First-principles data

GaNi2V [Fm-3m]
functional: r²SCAN
unit-cell parameter a: 5.744 Å
density: 8.344 g cm⁻³
mean nearest-neighbour (NN) spacing: 2.487 Å
average bond length from V to its 8 closest atoms: 2.487 Å
measured: a = 5.806 Å (diffraction)

wurtzite indium(III) arsenide [P63mc], point defect Ag_In, substitution level 1/18
functional: r²SCAN
unit-cell parameter a: 4.288 Å
unit cell dimension c: 7.101 Å
avg. dopant–NN distance (4 neighbors): 2.566 Å
change in average atomic volume: -0.727 %

D03 GaFe3 [Fm-3m]
functional: GGA-PBEsol
unit-cell parameter a: 5.666 Å
measured: a = 5.812 Å

CrB-type nickel monoboride, point defect P_B, substitution level 1/12
functional: r²SCAN
unit-cell parameter a: 2.981 Å
unit-cell edge length b: 7.365 Å
unit cell dimension c: 3.003 Å
avg. dopant–NN distance (2 neighbors): 1.949 Å
change in average atomic volume: 4.383 %

Ni9In2Sn [P4/mmm], Zn substituting for Ni (site 1 of 4), 1 in 36
functional: r²SCAN
unit-cell parameter a: 3.720 Å
unit cell dimension c: 11.00 Å
avg. dopant–NN distance (12 neighbors): 2.628 Å
change in average atomic volume: 0.522 %

YSeO3F [P21/m], point defect As_O (3-fold site), x_As = 8.33%
functional: r²SCAN
unit-cell parameter a: 4.369 Å
unit-cell edge length b: 7.048 Å
unit cell dimension c: 6.562 Å
average distance from the dopant atom to the nearest neighboring atom: 2.371 Å
change in average atomic volume: 0.445 %

Ba6NO3F2 [C2/m], point defect K_Ba (site 2 of 2), substitution level 1/18
functional: r²SCAN
unit-cell parameter a: 6.827 Å
unit-cell edge length b: 11.85 Å
unit cell dimension c: 6.845 Å
avg. dopant–NN distance (6 neighbors): 2.898 Å
change in average atomic volume: -0.017 %

SnGeSe3 [P-31m], point defect Sb_Sn, substitution level 1/6
functional: r²SCAN+rVV10
unit-cell parameter a: 6.680 Å
unit cell dimension c: 6.799 Å
avg. dopant–NN distance (6 neighbors): 2.909 Å
change in average atomic volume: 0.911 %

Mo2WTe6 [P-6m2]
functional: r²SCAN+rVV10
unit-cell parameter a: 3.545 Å
unit cell dimension c: 22.07 Å

RhYBC [P4/nmm]
functional: r²SCAN
unit-cell parameter a: 3.695 Å
unit cell dimension c: 7.753 Å

PbSnSeTe [P2/m], S substituting for Te (next to 2 Pb and 4 Sn), 25% S
functional: r²SCAN
unit-cell parameter a: 7.604 Å
unit-cell edge length b: 4.399 Å
unit cell dimension c: 7.612 Å
avg. dopant–NN distance (6 neighbors): 3.068 Å
change in average atomic volume: -2.864 %

Au5Eu [P6/mmm], point defect Sr_Eu, substitution level 1/6
functional: GGA-PBEsol
unit-cell parameter a: 5.535 Å
unit cell dimension c: 4.612 Å
avg. dopant–NN distance (18 neighbors): 3.477 Å
change in average atomic volume: 0.218 %